Benchmark for L10 FePt (P4/mmm)

### Volume
| source | value | notes |
|---|---|---|
| revPBE+D3 | 13.38 Å³/atom | calculated |
| HSE12s | 14.78 Å³/atom | calculated |
| HSEsol | 13.74 Å³/atom | calculated |
| TM | 13.51 Å³/atom | calculated |
| r2SCAN | 13.91 Å³/atom | calculated |
| MACE-MPA-0 (machine-learned potential) | 14.08 Å³/atom | calculated |
| MS2 | 13.59 Å³/atom | calculated |
| BLYP | 14.78 Å³/atom | calculated |
| HSE06 | 14.17 Å³/atom | calculated |
| PBE0 | 14.28 Å³/atom | calculated |
| PBE+D3 | 13.53 Å³/atom | calculated |
| PBEsol | 13.41 Å³/atom | calculated |
| LDA | 13 Å³/atom | calculated |
| PBE | 13.99 Å³/atom | calculated |
| expt. | 13.70 Å³/atom | diffraction |
| expt. | 13.80 Å³/atom | diffraction |

### Lattice constant a
| source | value | notes |
|---|---|---|
| LDA | 2.66 Å | calculated |
| HSE06 | 2.758 Å | calculated |
| BLYP | 2.78 Å | calculated |
| r2SCAN+D4 | 2.725 Å | calculated |
| PBE0 | 2.76 Å | calculated |
| rVV10 | 2.753 Å | calculated |
| optB86b-vdW | 2.736 Å | calculated |
| r2SCAN0 | 2.756 Å | calculated |
| r2SCAN+D3 | 2.72 Å | calculated |
| PBEsol | 2.686 Å | calculated |
| BEEF-vdW | 2.754 Å | calculated |
| PBE | 2.726 Å | calculated |
| revTPSS | 2.692 Å | calculated |
| r2SCAN | 2.73 Å | calculated |
| expt. | 2.722 Å | diffraction |
| expt. | 2.722 Å | - |

### Formation energy
| source | value | notes |
|---|---|---|
| HSE06+D3 | -0.469 eV/atom | calculated |
| LDA | -0.15 eV/atom | calculated |
| PBEsol | -0.204 eV/atom | calculated |
| HSE06 | -0.536 eV/atom | calculated |
| PET-OMat-S (machine-learned potential) | -0.237 eV/atom | calculated |
| r2SCAN | -0.341 eV/atom | calculated |
| the RPA on formation and cohesion (on r2SCAN's orbitals) | -0.36 eV/atom | calculated |
| vdW-DF2 | -0.203 eV/atom | calculated |
| r2SCAN+D4 | -0.334 eV/atom | calculated |
| r2SCANh | -0.433 eV/atom | calculated |
| MS2 | -0.275 eV/atom | calculated |
| BEEF-vdW, with its ensemble's spread | -0.245 eV/atom | calculated |
| PBE | -0.231 eV/atom | calculated |
| rev-vdW-DF2 | -0.214 eV/atom | calculated |
| expt. | -45.9 kJ/mol, or -0.238 eV per atom | formation enthalpy, give or take 0.02 |

### Net moment
| source | value | notes |
|---|---|---|
| vdW-DF-C09 | 1.643 μB/atom | calculated |
| HISS | 1.851 μB/atom | calculated |
| rVV10 | 1.625 μB/atom | calculated |
| HSE06+D3 | 1.82 μB/atom | calculated |
| HSE06 | 1.824 μB/atom | calculated |
| LDA | 1.554 μB/atom | calculated |
| r2SCAN | 1.779 μB/atom | calculated |
| rSCAN | 1.771 μB/atom | calculated |
| PBE | 1.636 μB/atom | calculated |
| vdW-DF2 | 1.647 μB/atom | calculated |
| PBEsol | 1.603 μB/atom | calculated |
| HSE03 | 1.801 μB/atom | calculated |
| MS-PBEl | 1.722 μB/atom | calculated |
| v2-sregTM | 1.641 μB/atom | calculated |
| expt. | 1.7 μB/atom | - |

### Lattice constant c
| source | value | notes |
|---|---|---|
| RPBE | 3.792 Å | calculated |
| HSE06 | 3.749 Å | calculated |
| LAK | 3.765 Å | calculated |
| LDA | 3.598 Å | calculated |
| rVV10 | 3.787 Å | calculated |
| vdW-DF2 | 3.86 Å | calculated |
| HSEsol | 3.708 Å | calculated |
| r2SCAN+D4 | 3.716 Å | calculated |
| PBEsol | 3.717 Å | calculated |
| PBE | 3.767 Å | calculated |
| vdW-DF3-opt2 | 3.648 Å | calculated |
| PBE0 | 3.749 Å | calculated |
| HSE06+D3 | 3.7 Å | calculated |
| BEEF-vdW | 3.776 Å | calculated |
| expt. | 3.722 Å | CuAu type (L1_0), primitive tetragonal cell, c/a = 1.369 |